Task: estimate the HSE06 hybrid DFT result for cubic Mn$_{2}$IrIn in F$\bar{4}$3m, no. 216 (remark: not the ground state; without LO-TO splitting).
Answer: highest optical phonon frequency at Γ 228 cm⁻¹

Task: estimate the DFT (PBEsol) result for tetragonal Li$_{2}$GeMoN$_{4}$ in I$\bar{4}$, no. 82 (biaxial ε$_{∥}$ = +2%, (001) plane) (remark: without LO-TO splitting).
Answer: highest optical phonon frequency at Γ 910 cm⁻¹

Q: What does HSE06 hybrid DFT give for tetragonal HfZr$_{2}$Cu in P4/mmm, no. 123 (biaxial ε$_{∥}$ = +0.8%, (001) plane) (remark: without LO-TO splitting)?
A: The highest optical phonon frequency at Γ is 169 cm⁻¹.

Q: What does r2SCAN meta-GGA give for monoclinic Zn$_{4}$Pb$_{2}$Se$_{4}$TeS in Cm, no. 8 (remark: without LO-TO splitting)?
A: The highest optical phonon frequency at Γ is 333 cm⁻¹.

Q: What does DFT (PBEsol) give for tetragonal AgGa$_{3}$As$_{2}$S$_{2}$ in P$\bar{4}$m2, no. 115 (remark: without LO-TO splitting)?
A: The highest optical phonon frequency at Γ is 330 cm⁻¹.

Task: estimate the MEAM (force field) result for CsCl-type TiCo (biaxial ε$_{∥}$ = +2%, (110) plane) (remark: without LO-TO splitting).
Answer: highest optical phonon frequency at Γ 314 cm⁻¹

Q: What does DFT (PBEsol) give for Si5Sn in I-4m2 (remark: without LO-TO splitting)?
A: The highest optical phonon frequency at Γ is 476 cm⁻¹.

Q: What does PET-OMat-S (machine-learned potential) give for tetragonal PbGe$_{3}$ in P$\bar{4}$m2, no. 115 (remark: without LO-TO splitting)?
A: The highest optical phonon frequency at Γ is 231 cm⁻¹.

Task: estimate the vdW-DF3-opt1 result for cubic GeF$_{4}$ in I$\bar{4}$3m, no. 217 (at 1 GPa) (remark: without LO-TO splitting).
Answer: highest optical phonon frequency at Γ 725 cm⁻¹

Task: estimate the HSE06 hybrid DFT result for trigonal CsHgBiF$_{6}$ in P312, no. 149 (remark: without LO-TO splitting).
Answer: highest optical phonon frequency at Γ 420 cm⁻¹

Task: estimate the PET-OMat-S (machine-learned potential) result for orthorhombic Ta$_{2}$Pd in Fmmm, no. 69 (remark: without LO-TO splitting).
Answer: highest optical phonon frequency at Γ 167 cm⁻¹

Q: What does HSE06 hybrid DFT give for cubic ZrAuCuZn in F$\bar{4}$3m, no. 216 (remark: without LO-TO splitting)?
A: The highest optical phonon frequency at Γ is 190 cm⁻¹.

Task: estimate the r²SCAN+D3(BJ) result for trigonal NbWSe$_{3}$Te in P3m1, no. 156 (remark: without LO-TO splitting).
Answer: highest optical phonon frequency at Γ 301 cm⁻¹

Q: What does optB88-vdW give for α-SnO (uniaxially strained by -2% along [110]) (remark: without LO-TO splitting)?
A: The highest optical phonon frequency at Γ is 463 cm⁻¹.

Q: What does r2SCAN meta-GGA give for tetragonal Ag$_{2}$AlBSe$_{4}$ in I$\bar{4}$, no. 82 (remark: without LO-TO splitting)?
A: The highest optical phonon frequency at Γ is 539 cm⁻¹.

Q: What does optB88-vdW give for rhombohedral Rb$_{4}$SnP$_{2}$ in R$\bar{3}$m, no. 166 (remark: without LO-TO splitting)?
A: The highest optical phonon frequency at Γ is 243 cm⁻¹.

Q: What does DFT (PBEsol) give for trigonal Tl$_{2}$PbCl$_{6}$ in P$\bar{3}$m1, no. 164 (remark: without LO-TO splitting)?
A: The highest optical phonon frequency at Γ is 264 cm⁻¹.

Task: estimate the DFT (PBEsol) result for WFe3Si2 in P4/mmm (+1.5% uniaxial strain along [100]) (remark: without LO-TO splitting).
Answer: highest optical phonon frequency at Γ 453 cm⁻¹

Task: estimate the DFT (PBEsol) result for monoclinic CsSnF$_{2}$Br in Cm, no. 8 (uniaxially strained by +0.75% along [010]) (remark: without LO-TO splitting).
Answer: highest optical phonon frequency at Γ 390 cm⁻¹

Q: What does DFT (PBEsol) give for orthorhombic CsCuCdS$_{2}$ in Cmme, no. 67 (using the CsCuCdSe$_{2}$ cell parameters) (remark: without LO-TO splitting)?
A: The highest optical phonon frequency at Γ is 380 cm⁻¹.

Task: estimate the PET-OMat-S (machine-learned potential) result for rhombohedral Mg$_{2}$Cu$_{3}$Ge in R$\bar{3}$m, no. 166 (remark: without LO-TO splitting).
Answer: highest optical phonon frequency at Γ 297 cm⁻¹

Q: What does PET-OMat-S (machine-learned potential) give for cubic K$_{2}$SiCl$_{6}$ in Fm$\bar{3}$m, no. 225 (remark: without LO-TO splitting)?
A: The highest optical phonon frequency at Γ is 397 cm⁻¹.

Q: What does PET-OMat-S (machine-learned potential) give for trigonal Ba$_{3}$SrTa$_{2}$O$_{9}$ in P$\bar{3}$m1, no. 164 (biaxial ε$_{∥}$ = +1.2%, (10$\bar{1}$0) plane) (remark: without LO-TO splitting)?
A: The highest optical phonon frequency at Γ is 797 cm⁻¹.

Task: estimate the DFT (PBEsol) result for tetragonal SrMoF$_{6}$ in I4/m, no. 87 (remark: without LO-TO splitting).
Answer: highest optical phonon frequency at Γ 634 cm⁻¹

Q: What does SG4 give for In4PBi3 in P-43m (remark: without LO-TO splitting)?
A: The highest optical phonon frequency at Γ is 264 cm⁻¹.

Task: estimate the DFT (PBEsol) result for hexagonal SrO in P6$_{3}$/mmc, no. 194 (remark: without LO-TO splitting).
Answer: highest optical phonon frequency at Γ 470 cm⁻¹
In the lab, SrO (Fm-3m) shows a highest zone-centre phonon of 224 cm⁻¹.

Task: estimate the PET-OMat-S (machine-learned potential) result for orthorhombic In$_{4}$AlP$_{3}$Sb$_{2}$ in Imm2, no. 44 (remark: without LO-TO splitting).
Answer: highest optical phonon frequency at Γ 348 cm⁻¹

Task: estimate the r2SCAN meta-GGA result for B19 NbPt (uniaxially strained by -0.8% along [001]) (remark: without LO-TO splitting).
Answer: highest optical phonon frequency at Γ 213 cm⁻¹

Q: What does HSE06 hybrid DFT give for BaNiZnBr6 in P312 (remark: without LO-TO splitting)?
A: The highest optical phonon frequency at Γ is 183 cm⁻¹.

Q: What does DFT (PBEsol) give for orthorhombic Ag$_{3}$Zn$_{5}$ in Cmmm, no. 65 (remark: without LO-TO splitting)?
A: The highest optical phonon frequency at Γ is 188 cm⁻¹.

Q: What does HSE06 hybrid DFT give for Tl2HgSiSe4 in I-42m (+1.5% biaxial strain in the (100) plane) (remark: without LO-TO splitting)?
A: The highest optical phonon frequency at Γ is 408 cm⁻¹.

Q: What does DFT (PBEsol) give for rhombohedral MgSc$_{2}$N in R$\bar{3}$m, no. 166 (remark: without LO-TO splitting)?
A: The highest optical phonon frequency at Γ is 475 cm⁻¹.